Simulation summary

Task: estimate the hybrid DFT (HSE06) result for stannite InZn2CuS4.
Answer: calculated energy gap 2.05 eV

Q: What does DFT (PBEsol) give for Nb16CrAl7C8 (P-6m2)?
A: The net magnetic moment μ is 0.09 μB per atom.

Task: estimate the DFT (r2SCAN) result for SrO2 (Cmmm).
Answer: cell volume per atom 15.2 Å³/atom
As measured, SrO2 (I4/mmm) has a volume of 13.76 Å³/atom (diffraction).

Task: estimate the r2SCAN+rVV10 result for AlC3N5 (Pmmn).
Answer: density 2.59 g/cm3, E_compound − E_competing phases 136 meV per atom and E_coh per atom 5.91 eV/atom

Task: estimate the AFQMC on cohesion (with the RPA's size correction) result for rocksaline MoMgN2.
Answer: E_coh (AFQMC) 5.53 eV/atom and relative correlation contribution to the cohesive energy 66 %

Q: What does DFT (r2SCAN) give for ZrPtO4 (P21/c)?
A: The calculated direct band gap is 1.43 eV.

Q: What does DFT (r2SCAN) give for Y3TiPd12 (Im-3m)?
A: The bulk modulus is 148 GPa.

Q: What does DFT (r2SCAN) give for Ti4Hf3Na5Te14 (R-3m)?
A: The enthalpy of formation is -0.98 eV/atom.

Q: What does DFT (r2SCAN) give for Ag2WMg (P4/nmm)?
A: The density is 10.26 g/cm3, the E_compound − E_competing phases is 54 meV per atom, the E_coh per atom is 3.92 eV/atom and the density of states at the Fermi level is 0.32 per eV per atom.

Q: What does r2SCAN+rVV10 give for ZrYAsS5 (P-1)?
A: The enthalpy of formation is -1.38 eV/atom.

Task: estimate the DFT (r2SCAN) result for Zr2SrO5 (Pna21).
Answer: cell volume per atom 12.4 Å³/atom

Q: What does r2SCAN+rVV10 give for Mg2TiCN4 (I-4m2)?
A: The density is 2.68 g/cm3, the E_compound − E_competing phases is 163 meV per atom and the E_coh per atom is 5.48 eV/atom.

Task: estimate the DFT (r2SCAN) result for CoGaAl (P2/m) (remark: the magnetic order is undecided).
Answer: net magnetic moment μ 0.00 μB per atom

Task: estimate the DFT (r2SCAN) result for ordered In0.5Ga1.5O3 (P-3m1).
Answer: enthalpy of formation -1.97 eV/atom

Task: estimate the DFT (r2SCAN) result for W2SrO7 (P1).
Answer: density 6.57 g/cm3, E_compound − E_competing phases 39 meV per atom, E_coh per atom 6.38 eV/atom and density of states at the Fermi level 0.08 per eV per atom

Task: estimate the DFT (r2SCAN) result for Be4SiN4 (Pmm2).
Answer: cell volume per atom 7.4 Å³/atom